Simulation summary

## NiTeI (space group P42/mmc, tetragonal)
a Pourbaix diagram (r2SCAN, with tabulated energies of ions and oxides) results
share of its atoms other than O and H that dissolve or leave as gas at pH 0 and 0 V: 67 %
volume of the solids with oxygen that it turns into at pH 0 and 0 V, over its own: 0.0
driving force to decompose in water at pH 0 and 0 V: 0.48 eV per atom

## NiAsSe (space group P213, cubic)
a Pourbaix diagram (r2SCAN, with tabulated energies of ions and oxides) results
share of its atoms other than O and H that dissolve or leave as gas at pH 0 and 0 V: 67 %
volume of the solids with oxygen that it turns into at pH 0 and 0 V, over its own: 0.0
driving force to decompose in water at pH 0 and 0 V: 0.28 eV per atom